Crystal  Space group  Case  lab value  Theory  Remark  Result
tetragonal FePtSi2  P4/mmm, #123  -  -  DFT (r2SCAN)  -  ρ 10.11 g/cm3; nearest-neighbor distance averaged over all atoms 2.545 angstrom; length of lattice vector a 4.025 angstrom; c-axis length 3.115 angstrom; avg. NN distance at the Pt site (8 neighbors) 2.545 angstrom
Y2RhCdAl4  Amm2  -  -  DFT (PBEsol)  -  incompressibility 93 GPa
α-silver gallium oxide  R-3m, #166  uniaxial [11-20] strain of +2%, laterally clamped  -  DFT (PBEsol)  -  frequency of the lowest Γ-point optical mode (negative values denote imaginary frequencies) 85.20 cm-1
TaNi  P4/nmm  +1.5% biaxial strain in the (001) plane  -  mBEEF  -  V/N 14.1 Å³/atom
rhombohedral Ca2Y4SO7  R3m, #160  -  -  evGW0@r2SCAN  -  calculated Eg (direct) 5.749 eV
rocksalt quicklime  Fm-3m, #225  -  volume 13.97 Å³/atom (293 K, diffraction)  vdW-DF3-opt1  -  V/N 13.5 Å³/atom
hexagonal LuNiAs  P6_3/mmc, #194  -  -  PBEsol+SOC  doubtful  near-Fermi-level density of states (DOS, window half-width ≈ 0.2 eV) 0.367 states/eV per atom
hexagonal SrPtSb  P6_3/mmc, #194  -  -  PET-OMAD-S (machine-learned potential)  -  V/N 26.4 Å³/atom
rhombohedral SrCaAsI  R3m, #160  -  -  PET-OMAD-S (machine-learned potential)  without LO-TO splitting  highest optical phonon frequency at Γ 193 cm-1
Cd4SeTe3  Pm  -0.5% biaxial strain in the (001) plane  -  hybrid DFT (HSE06)  -  V/N 33.5 Å³/atom
rhombohedral MgHg2ZnSe4  R3m, #160  +2.4% strain applied along the [0001] axis  -  SevenNet-0 (machine-learned potential)  without LO-TO splitting  highest optical phonon frequency at Γ 254 cm-1
tetragonal PdNiGa2  P4/mmm, #123  -  -  PET-OMat-S (machine-learned potential)  -  V/N 13.8 Å³/atom
rhombohedral NiCu  R-3m, #166  -  -  hybrid DFT (HSE06)  -  enthalpy of formation 0.02 eV per atom
tetragonal Pb4MgTeSe4  I4/m, #87  -  -  DFT-LDA  -  calculated Eg (direct) 0.969 eV
rhombohedral AlBP2  R3m, #160  -  -  PET-OMat-S+D3(BJ) (machine-learned potential)  without LO-TO splitting  highest optical phonon frequency at Γ 719 cm-1
cubic MgYPdAu  F-43m, #216  -  -  DFT (r2SCAN)  -  near-Fermi-level density of states (DOS, window half-width ≈ 0.2 eV) 0.553 states/eV per atom; average Fermi velocity 7.072 10⁵ m/s; VRH shear modulus G 16.83 GPa; E_Hill 47.67 GPa; elastic stiffness constant C11 125.9 GPa; elastic stiffness constant C12 78.77 GPa
GaAlWO6  P-31c  -  -  DFT (PBEsol)  -  electron effective mass m* 1.05 m₀
delafossite AgAlO2  R-3m  +1.6% biaxial strain in the (10-10) plane  unstrained AgAlO2 (P63/mmc): volume 11.09 Å³/atom (diffraction)  B1WC  -  V/N 11.1 Å³/atom
tetragonal YTi5Al4  P4/mmm, #123  -  -  DFT (PBEsol)  -  V/N 17.0 Å³/atom
orthorhombic BaV2O6 (barium metavanadate)  C222, #21  -  -  N12  -  V/N 15.7 Å³/atom
orthorhombic Nb3TiC4  Cmmm, #65  -  -  rev-vdW-DF2  -  near-Fermi-level density of states (DOS, window half-width ≈ 0.2 eV) 0.356 states/eV per atom
triclinic Al4Se5S  P1, #1  -  -  DFT (PBEsol)  -  incompressibility 33 GPa
NiAs-type scandium monotelluride  -  +1.5% strain applied along the [11-20] axis  -  TM  -  V/N 25.0 Å³/atom
SnGe2Si5  Pmm2  -  -  hybrid DFT (HSE06)  without LO-TO splitting  highest optical phonon frequency at Γ 476 cm-1